DFT results

DD-RSH-CAM with spin-orbit coupling run on BSe (space group R-3m) finished: calculated bandgap energy = 3.0 eV
r2SCAN+rVV10 run on Sc3InS (space group Pnma) finished: modulus of rigidity (G) = 34 GPa, Young's modulus E = 88 GPa
DD-r2SCANH run on K3O8P2Sc (space group P-3m1) finished: Eg^dir − Eg (DD-r2SCANH) = 0.10 eV
r2SCAN+U, scaled to measurement run on cadmium telluromolybdate (CdMoTeO6) (space group P-42_1m) finished: r²SCAN+U emission energy Eem of Mn²⁺ = 2.03 eV
vdW-DF3-opt2 run on Ta2Te (space group P4/nmm), (001) surface finished: WF = 4.0 eV
r2SCAN+U run on HfO6V2 (space group Pbcn) finished: density ρ = 6.81 g/cm³, ΔE vs. competing phases = 18 meV atom⁻¹
DFT-r2SCAN run on AuO4Rb4 (space group I4/m) finished: density ρ = 5.28 g/cm³, ΔE vs. competing phases = 54 meV atom⁻¹, crystal binding energy relative to isolated atoms = 3.03 eV atom⁻¹
DFT-r2SCAN run on Ag5Cd8 (space group I-43m), (310)-oriented surface finished: surface energy = 0.9 J/m^2
HSE06+D3 run on GeSbSe3 (space group P-31m) finished: E_f = -0.3 eV atom⁻¹
DFT-r2SCAN run on MgNiSb2 (space group P-3m1), (02-21) surface, no spin finished: surface energy = 0.6 J/m^2
r2SCAN+rVV10 run on Cs2F5Sb (space group Cmcm) finished: compression modulus = 27 GPa
r2SCANh run on Ba16AgCu15O24 (space group Cm) finished: calculated Eg^SOC = 3.03 eV, density ρ = 5.10 g/cm³, ΔE vs. competing phases = 36 meV atom⁻¹
DFT-r2SCAN run on Ag4Cd3Sn (space group Pmma) finished: E_f = 0.0 eV atom⁻¹
a fit to the RPA's screening (on r2SCAN's bands) run on CsCu3S2 (space group C2/m) finished: range-separation parameter of the model dielectric function = 1.30 Å⁻¹
the study of doping limits (r2SCAN+rVV10, against HSE06's band edges) run on Cu2ZnGeTe2Se2 (space group C2) finished: n-type dopability limit below the conduction-band minimum (CBM) = 0.48 eV, p-type doping limit relative to the valence band maximum = -0.13 eV
DFT-r2SCAN run on Pd2Ge (space group I4/mmm), (101) surface finished: WF = 4.4 eV
r2SCAN+U run on Ba2FeO5Y (space group P2_1/c) finished: calculated Eg (direct) = 3.27 eV, calculated Eg^SOC = 3.27 eV
r2SCAN, against HSE06's band edges run on Ca4GeN4 (space group P21/c), interstitial P finished: depth of the donor charge transition level from the CBM = 1.14 eV, acceptor ionization energy = 1.46 eV, deepest defect energy level (above the VBM or below the CBM, whichever is closer) = 1.14 eV
DFT-r2SCAN run on As2FeV (space group P2_1/m) finished: max. atomic moment = 2.58 μ_B, magnetisation μ0M = 0.00 T, absolute value of the spin polarization at EF = 0.00 %, energy advantage of parallel spin alignment over the best alternative arrangement = -64 meV per magnetic atom
DFT-r2SCAN run on FeMnSi (space group Pnma) finished: density ρ = 6.28 g/cm³, ΔE vs. competing phases = -24 meV atom⁻¹, crystal binding energy relative to isolated atoms = 4.54 eV atom⁻¹, electronic density of states at the Fermi level N(EF) = 0.29 per eV per atom
r2SCANh run on Ge23O48Sb (space group C2) finished: cell volume per atom = 14 A^3/atom
an optimally tuned hybrid with spin-orbit coupling run on Li4O5W (space group I4) finished: calculated bandgap energy = 5.6 eV [experiment: Li4O5W (P-1): optical gap 4.12 eV (powder, absorption onset in UV-Vis diffuse reflectance)]
DFT-r2SCAN run on Y2NiS (space group Cmcm), neutral S vacancy, S-rich finished: defect formation enthalpy ΔHf = 4.9 eV
DFT-r2SCAN run on Ca7CoO32Zr12 (space group Cm) finished: density ρ = 4.40 g/cm³, ΔE vs. competing phases = 93 meV atom⁻¹, crystal binding energy relative to isolated atoms = 6.89 eV atom⁻¹
DFT-r2SCAN run on SiTc3 (space group P4/mmm) finished: density ρ = 9.92 g/cm³, ΔE vs. competing phases = 63 meV atom⁻¹, crystal binding energy relative to isolated atoms = 6.12 eV atom⁻¹, electronic density of states at the Fermi level N(EF) = 0.71 per eV per atom [experiment: SiTc3 (phase not stated): density 9.822 g/cm³ (X-ray)]
DFT-r2SCAN run on NbPd6Zr (space group P4/mmm) finished: cell volume per atom = 16 A^3/atom
r2SCAN+rVV10 run on CdCsTbTe3 (space group Cmcm), (010)-oriented surface (remark: 4f levels left out) finished: electron affinity (semilocal DFT) = 1.06 eV, semi-local DFT ionization potential (IP) = 2.87 eV
DFT-HSE06 run on AsBeFO4Sr (space group Cc) finished: calculated bandgap energy = 6.5 eV
r2SCAN+U run on α-cobalt metavanadate, (20-1)-oriented surface finished: surface energy = 0.8 J/m^2
DFT-r2SCAN run on Ca4Al2N (space group Cmmm) finished: net magnetization = 0.0 μB per atom
DFT-r2SCAN run on SmPtAs (space group P63/mmc) finished: density ρ = 11.09 g/cm³, ΔE vs. competing phases = -67 meV atom⁻¹, electronic density of states at the Fermi level N(EF) = 0.26 per eV per atom
DFT-r2SCAN run on AuMg3 (space group P6_3/mmc) finished: modulus of rigidity (G) = 33 GPa, Young's modulus E = 85 GPa